{"formula": "scandium phosphide", "sg": "#194", "xc": "DFT (PBEsol)", "shear modulus (Hill average) [GPa]": 20.31, "Young's modulus (Hill average) [GPa]": 56.14}
{"formula": "ScInSi2O7", "sg": "#5", "xc": "SevenNet-l3i5 (machine-learned potential)", "shear modulus (Hill average) [GPa]": 63.92, "Young's modulus (Hill average) [GPa]": 168.3}
{"formula": "In3GaSe2S2", "sg": "P3m1", "xc": "MACE-MPA-0+D3(BJ) (machine-learned potential)", "shear modulus (Hill average) [GPa]": 17.66, "Young's modulus (Hill average) [GPa]": 44.57, "elastic constant C11 [GPa]": 76.06, "elastic constant C12 [GPa]": 30.81, "elastic constant C13 [GPa]": 9.86, "elastic constant C33 [GPa]": 44.81}
{"formula": "hcp Mg", "sg": "P63/mmc", "xc": "PET-OMat-S (machine-learned potential)", "shear modulus (Hill average) [GPa]": 19.68, "Young's modulus (Hill average) [GPa]": 48.84, "energy relative to the R-3m structure [meV/atom]": -3.98, "Poisson's ratio (Hill average)": 0.241, "longitudinal speed of sound in a polycrystal [km/s]": 5.691, "transverse speed of sound in a polycrystal [km/s]": 3.325, "experimental value": "shear modulus 16.2 GPa, Young's modulus 45 GPa (soft), Poisson's ratio 0.291, longitudinal speed of sound 5.77 km/s (ultrasonic), transverse speed of sound 3050 m/s (298 K, annealed)"}
{"formula": "Ru2CuNi", "sg": "#47", "xc": "PET-OMat-S (machine-learned potential)", "shear modulus (Hill average) [GPa]": 79.98, "Young's modulus (Hill average) [GPa]": 214.7, "Poisson's ratio (Hill average)": 0.342, "longitudinal speed of sound in a polycrystal [km/s]": 5.593, "transverse speed of sound in a polycrystal [km/s]": 2.741, "elastic Debye temperature [K]": 393.4}
{"formula": "BaCaSn2O6", "sg": "P4/mmm", "xc": "DFT-LDA", "shear modulus (Hill average) [GPa]": 91.49, "Young's modulus (Hill average) [GPa]": 232.8, "elastic constant C11 [GPa]": 322.5, "elastic constant C12 [GPa]": 99.69, "elastic constant C13 [GPa]": 89.58}
{"formula": "WSiC2", "sg": "R3m", "xc": "PET-MAD-S 1.6 (machine-learned potential)", "shear modulus (Hill average) [GPa]": 112.6, "Young's modulus (Hill average) [GPa]": 291.6, "elastic constant C11 [GPa]": 403.4, "elastic constant C12 [GPa]": 137.5, "elastic constant C13 [GPa]": 141.6, "elastic constant C33 [GPa]": 496.7}
{"formula": "titanium orthosilicate", "sg": "#3", "xc": "rigid-ion Morse (force field)", "shear modulus (Hill average) [GPa]": 23.65, "Young's modulus (Hill average) [GPa]": 49.73, "Poisson's ratio (Hill average)": 0.052, "longitudinal speed of sound in a polycrystal [km/s]": 4.479, "transverse speed of sound in a polycrystal [km/s]": 3.080, "elastic Debye temperature [K]": 400.1}
{"formula": "zinc-blende ZnSe", "sg": "#216", "xc": "Stillinger-Weber (force field)", "shear modulus (Hill average) [GPa]": 26.92, "Young's modulus (Hill average) [GPa]": 70.61, "energy relative to the wurtzite structure [meV/atom]": 0.00, "Poisson's ratio (Hill average)": 0.312, "longitudinal speed of sound in a polycrystal [km/s]": 4.324, "transverse speed of sound in a polycrystal [km/s]": 2.261, "experimental value": "shear modulus 29.1 GPa, Young's modulus 69 GPa, Poisson's ratio 0.28 (sphalerite, CVD material), longitudinal speed of sound 4.58 km/s, transverse speed of sound 2.46 km/s"}
{"formula": "ZrTiCo2As2", "sg": "#115", "xc": "PET-OMat-S+D3(BJ) (machine-learned potential)", "shear modulus (Hill average) [GPa]": 93.02, "Young's modulus (Hill average) [GPa]": 233.9, "elastic constant C11 [GPa]": 286.9, "elastic constant C12 [GPa]": 100.4, "elastic constant C13 [GPa]": 94.89, "elastic constant C33 [GPa]": 291.1}
{"formula": "In4GaScN6", "sg": "#8", "xc": "GFN1-xTB (tight binding)", "shear modulus (Hill average) [GPa]": 28.08, "Young's modulus (Hill average) [GPa]": 75.30, "Poisson's ratio (Hill average)": 0.341, "longitudinal speed of sound in a polycrystal [km/s]": 4.196, "transverse speed of sound in a polycrystal [km/s]": 2.061, "elastic Debye temperature [K]": 287.4}
{"formula": "VCoSi", "sg": "F-43m", "xc": "PET-OMat-S+D3(BJ) (machine-learned potential)", "shear modulus (Hill average) [GPa]": 97.77, "Young's modulus (Hill average) [GPa]": 250.8, "elastic constant C11 [GPa]": 321.2, "elastic constant C12 [GPa]": 127.9, "elastic constant C44 [GPa]": 98.53}
{"formula": "rubidium tetrachloroplatinate", "sg": "#123", "xc": "PET-OMAD-S (machine-learned potential)", "shear modulus (Hill average) [GPa]": 7.45, "Young's modulus (Hill average) [GPa]": 18.59, "elastic constant C11 [GPa]": 23.28, "elastic constant C12 [GPa]": 4.80, "elastic constant C13 [GPa]": 8.04, "elastic constant C33 [GPa]": 21.92}
{"formula": "SnSi3C2Ge2", "sg": "#6", "xc": "PET-MAD-S 1.6 (machine-learned potential)", "shear modulus (Hill average) [GPa]": 55.55, "Young's modulus (Hill average) [GPa]": 142.5, "Poisson's ratio (Hill average)": 0.283, "longitudinal speed of sound in a polycrystal [km/s]": 6.096, "transverse speed of sound in a polycrystal [km/s]": 3.356, "elastic Debye temperature [K]": 445.0}
{"formula": "α-MgCl2", "sg": "R-3m", "xc": "r²SCAN+D4", "shear modulus (Hill average) [GPa]": 13.14, "Young's modulus (Hill average) [GPa]": 32.88, "elastic constant C11 [GPa]": 76.90, "elastic constant C12 [GPa]": 19.10, "elastic constant C13 [GPa]": 6.56}
{"formula": "InNbS4", "sg": "#166", "xc": "PET-OMat-S (machine-learned potential)", "shear modulus (Hill average) [GPa]": 41.89, "Young's modulus (Hill average) [GPa]": 106.5, "elastic constant C11 [GPa]": 197.6, "elastic constant C12 [GPa]": 48.02, "elastic constant C13 [GPa]": 36.13, "elastic constant C33 [GPa]": 101.0}
{"formula": "Sc2InGaO6", "sg": "#146", "xc": "MACE-MPA-0 (machine-learned potential)", "shear modulus (Hill average) [GPa]": 72.60, "Young's modulus (Hill average) [GPa]": 190.1, "elastic constant C11 [GPa]": 281.7, "elastic constant C12 [GPa]": 138.5, "elastic constant C13 [GPa]": 104.0, "elastic constant C33 [GPa]": 249.8}
{"formula": "CdZn3O2Te2", "sg": "P-4m2", "xc": "MACE-MPA-0 (machine-learned potential)", "shear modulus (Hill average) [GPa]": 14.07, "Young's modulus (Hill average) [GPa]": 39.51, "elastic constant C11 [GPa]": 88.56, "elastic constant C12 [GPa]": 59.71, "elastic constant C13 [GPa]": 57.67, "elastic constant C33 [GPa]": 88.07}
{"formula": "Ba2AlTaO6", "sg": "Fm-3m", "xc": "r2SCAN meta-GGA", "shear modulus (Hill average) [GPa]": 104.9, "Young's modulus (Hill average) [GPa]": 263.1, "Poisson's ratio (Hill average)": 0.254, "longitudinal speed of sound in a polycrystal [km/s]": 6.477, "transverse speed of sound in a polycrystal [km/s]": 3.721}
{"formula": "zinc-blende GaSb", "sg": "F-43m", "xc": "DFT (PBEsol)", "shear modulus (Hill average) [GPa]": 30.51, "Young's modulus (Hill average) [GPa]": 76.27, "elastic constant C11 [GPa]": 80.00, "elastic constant C12 [GPa]": 36.27, "elastic constant C44 [GPa]": 38.13, "Poisson's ratio (Hill average)": 0.250, "experimental value": "shear modulus 34.2 GPa (isotropic average of measured elastic constants), Young's modulus 76 GPa (sphalerite), C11 88.34 GPa (single crystal, 300 K), C12 40.4 GPa (ZnS type, single crystal, adiabatic), C44 43.22 GPa (single crystal, 300 K), Poisson's ratio 0.248 (isotropic average of measured elastic constants)"}
{"formula": "cubic cadmium telluride", "xc": "DFT (PBE)", "shear modulus (Hill average) [GPa]": 13.40, "Young's modulus (Hill average) [GPa]": 35.67, "energy relative to the wurtzite structure [meV/atom]": -4.13, "Poisson's ratio (Hill average)": 0.331, "longitudinal speed of sound in a polycrystal [km/s]": 3.105, "experimental value": "shear modulus 14.2 GPa, Young's modulus 37 GPa (zincblende), Poisson's ratio 0.41 (zincblende), longitudinal speed of sound 3.4 km/s (zincblende, 300 K)"}
{"formula": "cubic SRO", "xc": "PET-OMat-S (machine-learned potential)", "shear modulus (Hill average) [GPa]": 60.65, "Young's modulus (Hill average) [GPa]": 160.4, "elastic constant C11 [GPa]": 237.9, "elastic constant C12 [GPa]": 106.2, "elastic constant C44 [GPa]": 57.43, "Poisson's ratio (Hill average)": 0.322, "experimental value": "SrRuO3 (Pnma): shear modulus 60.1 GPa (sound velocities), Young's modulus 161 GPa (sound velocities), Poisson's ratio 0.343 (polycrystal, 97% dense, ultrasonic pulse-echo)"}
{"formula": "Fe4TeSO12", "sg": "Cmmm", "xc": "PET-OMat-S (machine-learned potential)", "shear modulus (Hill average) [GPa]": 55.40, "Young's modulus (Hill average) [GPa]": 149.9}
{"formula": "KTlCl2", "sg": "#164", "xc": "MACE-MPA-0 (machine-learned potential)", "shear modulus (Hill average) [GPa]": 7.57, "Young's modulus (Hill average) [GPa]": 19.64, "elastic constant C11 [GPa]": 22.49, "elastic constant C12 [GPa]": 11.40, "elastic constant C13 [GPa]": 11.16, "elastic constant C33 [GPa]": 36.09}
{"formula": "Ga2TeSe", "sg": "P-6m2", "xc": "PET-OMat-S+D3(BJ) (machine-learned potential)", "shear modulus (Hill average) [GPa]": 16.97, "Young's modulus (Hill average) [GPa]": 42.66, "elastic constant C11 [GPa]": 77.74, "elastic constant C12 [GPa]": 22.67, "elastic constant C13 [GPa]": 11.46, "elastic constant C33 [GPa]": 37.34}
{"formula": "ordered SnS0.5Se0.5", "sg": "#166", "xc": "DFT-LDA", "shear modulus (Hill average) [GPa]": 34.72, "Young's modulus (Hill average) [GPa]": 87.64, "elastic constant C11 [GPa]": 106.1, "elastic constant C12 [GPa]": 31.08, "elastic constant C13 [GPa]": 47.79, "elastic constant C33 [GPa]": 87.36}
{"formula": "cubic SrZrO3", "sg": "Pm-3m", "xc": "DFT (PBEsol)", "shear modulus (Hill average) [GPa]": 94.58, "Young's modulus (Hill average) [GPa]": 238.2, "elastic constant C11 [GPa]": 343.8, "elastic constant C12 [GPa]": 75.25, "elastic constant C44 [GPa]": 74.57, "experimental value": "SrZrO3 (perovskite, Pnma): Young's modulus 170 GPa"}
{"formula": "IrNi4Si10", "sg": "#71", "xc": "PET-OMat-S (machine-learned potential)", "shear modulus (Hill average) [GPa]": 41.01, "Young's modulus (Hill average) [GPa]": 113.2, "Poisson's ratio (Hill average)": 0.381, "longitudinal speed of sound in a polycrystal [km/s]": 6.115, "transverse speed of sound in a polycrystal [km/s]": 2.684, "elastic Debye temperature [K]": 376.4}
{"formula": "Mg2CdZn2S5", "sg": "Imm2", "xc": "MACE-MPA-0 (machine-learned potential)", "shear modulus (Hill average) [GPa]": 22.36, "Young's modulus (Hill average) [GPa]": 59.67, "Poisson's ratio (Hill average)": 0.335, "longitudinal speed of sound in a polycrystal [km/s]": 5.194, "transverse speed of sound in a polycrystal [km/s]": 2.590, "elastic Debye temperature [K]": 306.3}
{"formula": "MgCuSe2", "sg": "Pmn21", "xc": "PET-OMat-S (machine-learned potential)", "shear modulus (Hill average) [GPa]": 6.75, "Young's modulus (Hill average) [GPa]": 19.41}
{"formula": "antifluorite magnesium plumbide", "xc": "DFT (PBEsol)", "shear modulus (Hill average) [GPa]": 22.57, "Young's modulus (Hill average) [GPa]": 56.70, "elastic constant C11 [GPa]": 64.80, "elastic constant C12 [GPa]": 25.65, "elastic constant C44 [GPa]": 24.83, "Poisson's ratio (Hill average)": 0.256, "experimental value": "shear modulus 28.4 GPa (Voigt average from measured stiffnesses), Young's modulus 68.2 GPa, C11 71.7 GPa, C12 22.1 GPa, C44 30.9 GPa, Poisson's ratio 0.21"}
{"formula": "V3PdCd8", "sg": "#123", "xc": "MACE-MPA-0 (machine-learned potential)", "remark": "not the ground state", "shear modulus (Hill average) [GPa]": 25.40, "Young's modulus (Hill average) [GPa]": 67.95, "elastic constant C11 [GPa]": 88.49, "elastic constant C12 [GPa]": 60.75, "elastic constant C13 [GPa]": 60.74, "elastic constant C33 [GPa]": 86.97}